First-principles data

LiPd2Mg (Fm-3m) was studied in DFT-r2SCAN, where its DOS near E_F (about ±0.2 eV) equals 0.173 states/eV per atom, its Fermi-surface average of v_F equals 11.48 10⁵ m/s, its Voigt–Reuss–Hill shear modulus equals 38.54 GPa, its Young's modulus (Voigt–Reuss–Hill average) equals 101.5 GPa, its C11 equals 124.7 GPa and its C12 equals 76.25 GPa.

A 2D sheet of CaH2O2 was studied in PW91 (remark: without LO-TO splitting), where its ω_max(Γ) equals 3876 cm⁻¹.

tetragonal strontium titanium manganese oxide (Sr2TiMnO6) (P4/mmm) (+2.4% uniaxial strain along [110], other dimensions held) was studied in DFT-PBEsol (remark: not the ground state; doubtful), where its DOS near E_F (about ±0.2 eV) equals 0.122 states/eV per atom and its spin polarisation near the Fermi level equals 93.54 %.

Within r²SCAN+D3(BJ), monoclinic WMoS2Se2 (Cm) is found to have a cell volume per atom of 19.2 A^3/atom.

Within PET-OMat-S (machine-learned potential), Hf4ZrNbN6 (P3m1) is found to have a frequency of the lowest Γ-point optical mode (negative values denote imaginary frequencies) of 69.47 cm⁻¹.

Within MACE-MPA-0 (machine-learned potential), tetragonal NbWCSi (P4/mmm) is found to have a Voigt–Reuss–Hill shear modulus of 80.89 GPa, a Young's modulus (Voigt–Reuss–Hill average) of 211.2 GPa, a C11 of 328.1 GPa, a C12 of 259.8 GPa, a C13 of 31.28 GPa and a C33 of 362.4 GPa.

rhombohedral indium gallium aluminum selenide (In2GaAlSe6) (R3) (+3% uniaxial strain along [0001], other dimensions held) was studied in DFT-PBEsol (remark: doubtful), where its DOS near E_F (about ±0.2 eV) equals 0.025 states/eV per atom.

orthorhombic V2Se3Te (Pmn21) was studied in DFT (LDA), where its magnetization M equals 0.26 μ_B/atom.

Within DFT-PBEsol, tetragonal silver hafnium antimonide (AgHf2Sb3) (P-4m2) is found to have an a of 3.952 Å, a length of lattice vector c of 8.484 Å, a crystallographic density D_x of 10.40 g/cm^3 and an average distance from each atom to its closest neighbor of 2.887 Å.

AuCr2GaO4 (C2/m) (+2% biaxial strain in the (001) plane) was studied in DFT-PBEsol (remark: not the ground state), where its a equals 12.88 Å, its b equals 2.986 Å, its length of lattice vector c equals 4.920 Å, its crystallographic density D_x equals 7.710 g/cm^3, its average distance from each atom to its closest neighbor equals 2.002 Å and its shortest bond length from O to its first coordination sphere equals 1.941 Å.

hexagonal zirconium molybdenum nitride (ZrMoN2) (P-6m2) (+1% uniaxial strain along [1-100], other dimensions held) was studied in DFT-PBE, where its average distance from each atom to its closest neighbor equals 2.204 Å, its shortest bond length from N to its first coordination sphere equals 2.164 Å and its longest N bond length in the first coordination shell equals 2.574 Å.

Ta3NbC2 (P21/m) was studied in SCAN (remark: doubtful: it includes the strain energy of another functional's geometry), where its ΔE relative to the P2/m configuration equals -0.168 meV per atom.

Ga3InSb4 (P3m1) was studied in PET-MAD-S 1.6 (machine-learned potential), where its bulk modulus B_0 equals 46 GPa.

orthorhombic tungsten molybdenum nitride (WMoN2) (Imm2) (+2% uniaxial strain along [100]) was studied in PET-OMAD-S (machine-learned potential), where its cell volume per atom equals 10.1 A^3/atom.

tetragonal divanadium pentoxide (V2O5) (I4/mmm) was studied in DFT-r2SCAN, where its cell volume per atom equals 15.2 A^3/atom. Experimentally, V2O5 (Pmmn) has a volume of 12.80 Å³/atom (292 K, diffraction).

rhombohedral lithium bismuthate (LiBiO3) (R-3c) was studied in BLYP, where its average electron effective mass equals 0.55 m_e.

orthorhombic AlC2N (P2221) was studied in DFT (LDA), where its calculated band gap equals 0.51 eV.

Within rev-vdW-DF2, tetragonal tin difluoride (SnF2) (P41212) (-1% biaxial strain in the (110) plane) is found to have a calculated band gap of 3.24 eV.

orthorhombic tin calcium hafnium oxide (SnCaHf2O6) (Amm2) was studied in PBE0@PBE, where its calculated band gap equals 5.10 eV.

Within DFT-PBE, normal spinel magnesium orthostannate is found to have an a of 8.666 Å, a crystallographic density D_x of 4.721 g/cm^3 and an average distance from each atom to its closest neighbor of 2.025 Å. As measured, Mg2SnO4 (Fd-3m) has a = 8.6 Å (H1_1 (spinel type), diffraction) and a density of 4.74 g/cm³.

Within DFT (LDA), hexagonal VNb2CN2 (P-6m2) is found to have a cell volume per atom of 10.0 A^3/atom.

Within MACE-MPA-0 (machine-learned potential), orthorhombic titanium vanadium tungsten nitride (TiV2W3N6) (Imm2) (+3% uniaxial strain along [001]) is found to have a cell volume per atom of 9.6 A^3/atom.

Within DFT-PBEsol, rhombohedral zinc scandium aluminum oxide (Zn2ScAl3O8) (R-3m) (+1.6% biaxial strain in the (0001) plane, other dimensions held) is found to have an E_strain of 6.480 meV per atom and a mean in-plane stress σ_∥ (positive = tensile) of 6.567 GPa.

B19 WIr was studied in DFT-PBEsol, where its DOS near E_F (about ±0.2 eV) equals 0.611 states/eV per atom and its Fermi-surface average of v_F equals 5.821 10⁵ m/s.